{"compound": "CsGaCdBr₆", "space_group": "P312, #149", "method": "DD-r2SCANH", "theoretical bandgap [eV]": 5.30}
{"compound": "HfV₃Si₂C₂", "space_group": "P3m1, #156", "method": "r2SCAN", "E_form [eV atom⁻¹]": -0.62}
{"compound": "ScSi₂", "space_group": "Cmcm, #63", "experimental value": "ScSi2 (P6/mmm): volume = 14.97 Å³/atom (diffraction)", "method": "PET-OMat-S (machine-learned potential)", "cell volume per atom [A^3/atom]": 16.8}
{"compound": "Sn₂Ge₃Se₂TeS₂", "space_group": "Cm, #8", "method": "MS1", "remark": "doubtful: it includes the strain energy of another functional's geometry", "E_form [eV atom⁻¹]": -0.17}
{"compound": "Li3AgCl4", "space_group": "R3m", "system": "+2% biaxial strain in the (0001) plane", "method": "BLYP", "strain energy E_s [meV per atom]": 1.982, "mean in-plane stress (negative in compression) [GPa]": 0.642}
{"compound": "Mg2ScAl", "space_group": "P4/mmm", "method": "HSE06", "density of states N(E) averaged over approximately E_F ± 0.2 eV [states/eV per atom]": 0.423, "mean magnitude of the group velocity on the Fermi surface [10⁵ m/s]": 6.606, "elastic stiffness coefficient c11 [GPa]": 70.87, "elastic stiffness coefficient c12 [GPa]": 76.38, "elastic stiffness coefficient c13 [GPa]": 31.45, "elastic stiffness coefficient c33 [GPa]": 104.8}
{"compound": "ZrSn₂Se₄Te₂", "space_group": "P3m1, #156", "method": "r2SCAN+D3(BJ)", "density of states N(E) averaged over approximately E_F ± 0.2 eV [states/eV per atom]": 0.137}
{"compound": "9R-BaRuO3", "space_group": "R-3m", "system": "-3.6% uniaxial strain along [11-20], other dimensions held", "method": "r2SCAN", "mean NN distance [Å]": 2.134, "distance from ruthenium to the closest atom in its first coordination shell [Å]": 1.945, "first-shell Ru bond distance (max.) [Å]": 2.005}
{"compound": "MgAg₂SnTe₄", "space_group": "P4̄2m, #111", "method": "SevenNet-l3i5 (machine-learned potential)", "lowest zone-center optical phonon frequency (negative if imaginary) [cm-1]": 14.77}
{"compound": "CsKNa₂Te₂", "space_group": "P4mm, #99", "system": "+1.2% biaxial strain in the (110) plane", "method": "mBEEF", "cell volume per atom [A^3/atom]": 38.9}
{"compound": "HfZrMoRh", "space_group": "F-43m", "method": "PET-OMat-S (machine-learned potential)", "G_Hill [GPa]": 65.85, "VRH Young's modulus [GPa]": 174.5, "elastic stiffness coefficient c11 [GPa]": 284.9, "elastic stiffness coefficient c12 [GPa]": 106.2, "elastic stiffness coefficient c44 [GPa]": 53.60, "Poisson's ratio (Voigt–Reuss–Hill average)": 0.325}
{"compound": "Hf₂PtSe₄Te₂", "space_group": "P3m1, #156", "method": "r2SCAN+rVV10", "remark": "without LO-TO splitting", "highest Γ-point phonon frequency [cm-1]": 220}
{"compound": "Au₂Cu", "space_group": "I4/mmm, #139", "method": "PBEsol", "remark": "without LO-TO splitting", "highest Γ-point phonon frequency [cm-1]": 201}
{"compound": "LaMnNbO₆", "space_group": "P312, #149", "method": "HSE06", "remark": "without LO-TO splitting", "highest Γ-point phonon frequency [cm-1]": 755}
{"compound": "B₄N₂PAs", "space_group": "Pmm2, #25", "method": "PBEsol", "remark": "without LO-TO splitting", "highest Γ-point phonon frequency [cm-1]": 931}
{"compound": "YScF₆", "space_group": "Fm3̄m, #225", "method": "PET-MAD-S 1.6 (machine-learned potential)", "bulk modulus K [GPa]": 86}